{"compound": "orthorhombic Nb₃WSe₂S₆", "space_group": "#44", "method": "r2SCAN", "minimum plasma energy over polarizations [eV]": 0.58, "ratio of the two largest principal plasma energies (smaller/larger)": 0.86, "solar absorptance α_s (flat surface) [%]": 67, "daylight transmittance at a film thickness of 10 nm [%]": 55, "plasmonic figure of merit −ε′/ε″ at 633 nm": 0.00, "633 nm reflectivity [%]": 29}
{"compound": "monoclinic Zr₂FeNi₆", "space_group": "#12", "system": "(201̄) slab", "method": "r2SCAN", "surface formation energy [J/m^2]": 2.24}
{"compound": "triclinic ScGe₃Te₆", "space_group": "#2", "method": "r2SCAN+rVV10", "B_0 [GPa]": 24}
{"compound": "rhombohedral MgHfO₃", "space_group": "#148", "method": "r2SCAN+rVV10", "modulus of rigidity (G) [GPa]": 84, "modulus of elasticity in tension [GPa]": 214}
{"compound": "Zn3MoN4", "space_group": "Pmn21", "method": "HSE06", "calculated bandgap energy [eV]": 3.29}
{"compound": "rhombohedral GeSe", "space_group": "#160", "method": "r2SCAN", "B_0 [GPa]": 31, "experiment": "GeSe (Pnma): bulk modulus 37.9 GPa"}
{"compound": "Rb2Ce2S5", "space_group": "Cmce", "method": "time-dependent r2SCAN", "main peak position of the TDDFT energy-loss function [eV]": 27.0}
{"compound": "rhombohedral Gd₃InO₆", "space_group": "#148", "method": "HSE06", "frequency of the highest optical mode at Γ calculated with the HSE06 hybrid functional, neglecting LO–TO splitting [1/cm]": 599, "HSE06 I_IR of the most intense line [km/mol per formula unit]": 2526, "HSE06 total integrated infrared absorption intensity per unit volume [km/mol per Å³]": 50.90, "fraction of the total IR intensity in the strongest line (HSE06) [%]": 33, "strongest IR-active phonon frequency from the HSE06 hybrid functional [1/cm]": 322}
{"compound": "Zr6N", "space_group": "P-31m", "system": "(2-1-11) surface", "method": "r2SCAN", "surface formation energy [J/m^2]": 1.77}
{"compound": "BeP2", "space_group": "C2/c", "method": "r2SCAN+rVV10", "κ_ph,a (300 K, r2SCAN BTE) [W m-1 K-1]": 94.03, "phonon thermal conductivity along b at 300 K from r²SCAN Boltzmann transport calculations [W m-1 K-1]": 92.05, "lattice thermal conductivity along [001] at 300 K obtained by solving the BTE with r2SCAN force constants [W m-1 K-1]": 80.43, "phonon mean free path at 50% cumulative lattice thermal conductivity at 300 K (BTE, r2SCAN) [nm]": 388.2, "average lattice thermal conductivity κ_L at 300 K without isotope scattering (Boltzmann transport equation, r2SCAN) [W m-1 K-1]": 88.14, "four-phonon (4ph) share of scattering among the phonons responsible for heat transport at 300 K from the Peierls–Boltzmann equation in r2SCAN [%]": 5.0}
{"compound": "wolframite-type ScTaO₄", "method": "r2SCAN", "highest principal lattice thermal conductivity (LTC) at 300 K from an r2SCAN phonon BTE calculation [W m-1 K-1]": 11.90}
{"compound": "rhombohedral Na₈Si₇O₁₈", "space_group": "#166", "method": "r2SCAN", "B_0 [GPa]": 131}
{"compound": "orthorhombic Y₅Sn₄", "space_group": "#64", "method": "r2SCAN", "net magnetic moment μ [μ_B/atom]": 0.00}
{"compound": "monoclinic SrGa₄O₇", "space_group": "#15", "system": "temperature: 300", "method": "Boltzmann equation in the hybrid HSE06", "orientationally averaged κ_ph at T = 300 K from the BTE with HSE06 force constants [W m-1 K-1]": 5.39, "min. principal κ_L (300 K, BTE, HSE06) [W m-1 K-1]": 4.38, "anisotropy factor κ_lat(max)/κ_lat(min) at T = 300 K from the BTE with the HSE06 hybrid functional": 1.59, "HSE06-BTE average phonon linewidth normalized by frequency at 300 K [%]": 1.53, "wave-like tunneling fraction of κ_L at 300 K from the Boltzmann transport equation with HSE06 [%]": 7.70}
{"compound": "monoclinic Tm₂Ta₃Si₄", "space_group": "#14", "method": "r2SCAN, for the best-conducting or the mean polarisation", "remark": "above a zero of ε1 at 0.66 eV that is too damped to count", "lowest plasmon resonance energy (max-conductivity or avg. polarization) [eV]": 18.63}
{"compound": "orthorhombic AgZnInTe₃", "space_group": "#20", "method": "r2SCAN+rVV10", "density [g/cm^3]": 5.88, "signed distance to the hull of all other phases (positive above) [meV/atom]": 10, "atomisation energy per atom [eV/atom]": 2.89}
{"compound": "cubic Ba₃Bi₅O₁₂", "space_group": "#230", "system": "(110) slab", "method": "r2SCAN", "surface formation energy [J/m^2]": 0.25}
{"compound": "tetragonal MgSiP₂", "space_group": "#122", "system": "temperature: 300", "method": "Boltzmann equation in PET-MAD, on a structure that the potential relaxed and DFT didn't", "relative coherence contribution to the lattice thermal conductivity at 300 K (BTE, machine-learned potential) [%]": 0.94, "proportion of heat-carrying phonon scattering due to 4-phonon interactions at 300 K (Peierls-Boltzmann equation, machine-learning force field) [%]": 6.7, "MLIP-BTE mean free path Λ_50 at 50% thermal conductivity accumulation at 300 K [nm]": 198.0, "κ_lat (a axis, 300 K, MLIP-BTE) [W m-1 K-1]": 29.82, "lattice thermal conductivity along the b axis at 300 K from the Boltzmann transport equation with a machine-learning potential [W m-1 K-1]": 29.82, "phonon thermal conductivity along the c axis at 300 K from the BTE with an ML potential [W m-1 K-1]": 28.55}
{"compound": "chalcopyrite CdSiAs2", "space_group": "I-42d", "system": "temperature: 300", "method": "HSE06", "lattice thermal conductivity along the most conductive direction at 300 K from the Boltzmann transport equation with HSE06 [W m-1 K-1]": 8.74, "average isotopically pure lattice thermal conductivity at 300 K (BTE, HSE06) [W m-1 K-1]": 8.56, "proportion of heat-carrying phonon scattering due to 4-phonon interactions at 300 K (Peierls-Boltzmann equation, HSE06 hybrid functional) [%]": 13.0, "phonon mean free path at 50% cumulative lattice thermal conductivity at 300 K (BTE, HSE06) [nm]": 267.8, "300 K lattice thermal conductivity (LTC) along a from the Peierls–Boltzmann equation using HSE06 [W m-1 K-1]": 8.74, "BTE-calculated LTC along the b axis at 300 K using HSE06 [W m-1 K-1]": 8.74}
{"compound": "monoclinic KSbS₂", "space_group": "#14", "method": "r2SCAN+rVV10", "density [g/cm^3]": 3.36, "signed distance to the hull of all other phases (positive above) [meV/atom]": 40, "atomisation energy per atom [eV/atom]": 3.30, "experiment": "KSbS2 (C2/c): density 3.19 g/cm³ (direct density measurement)"}
{"compound": "tetragonal Cd₂OS", "space_group": "#122", "method": "r2SCAN", "remark": "with a line 85% as strong at 386 cm⁻¹", "phonon frequency with the largest IR intensity [1/cm]": 245}
{"compound": "tetragonal Bi₂O₃", "space_group": "#114", "method": "r2SCAN+rVV10", "modulus of rigidity (G) [GPa]": 34, "modulus of elasticity in tension [GPa]": 80, "experiment": "Bi2O3 (β (tetragonal)): Young's modulus 90 GPa (490 nm film on fused quartz, (021) oriented, nanoindentation)"}
{"compound": "tetragonal BaLaNb₂O₆", "space_group": "#123", "method": "PBEsol", "density [g/cm^3]": 6.98, "signed distance to the hull of all other phases (positive above) [meV/atom]": 110, "electronic density of states at the Fermi level N(E_F) [per eV per atom]": 0.35}
{"compound": "orthorhombic ordered Hf₂Cd₀.₅Zn₀.₅", "space_group": "#65", "system": "(110) slab", "method": "r2SCAN", "work function φ [eV]": 3.84}
{"compound": "L12 Ni₃Cu", "method": "r2SCAN", "B_0 [GPa]": 206}
{"compound": "trigonal AlSiSe₃", "space_group": "#162", "method": "r2SCAN+D4", "density [g/cm^3]": 4.23, "signed distance to the hull of all other phases (positive above) [meV/atom]": 2}
{"compound": "monoclinic Fe₂(SO₄)₃", "method": "r2SCAN+U", "B_0 [GPa]": 57}
{"compound": "GaAl2N3", "space_group": "Cmc21", "method": "r2SCAN", "highest principal lattice thermal conductivity (LTC) at 300 K from an r2SCAN phonon BTE calculation [W m-1 K-1]": 117.89}
{"compound": "orthorhombic SrAg₂SiSe₄", "space_group": "#23", "method": "r2SCAN+rVV10", "modulus of rigidity (G) [GPa]": 17, "modulus of elasticity in tension [GPa]": 46}
{"compound": "orthorhombic Li₄Pt₃Zn₂", "space_group": "#66", "method": "r2SCAN+rVV10", "cell volume per atom [A^3/atom]": 13.1}
{"compound": "orthorhombic NaNb₃O₆", "space_group": "#71", "system": "(100) slab", "method": "r2SCAN", "work function φ [eV]": 3.70}
{"compound": "Mn3Co20B6", "space_group": "Fm-3m", "method": "phonons alone in PBEsol, with the spins held in order, at 300 K", "ρ_ph(300 K) [μΩ·cm]": 138.62}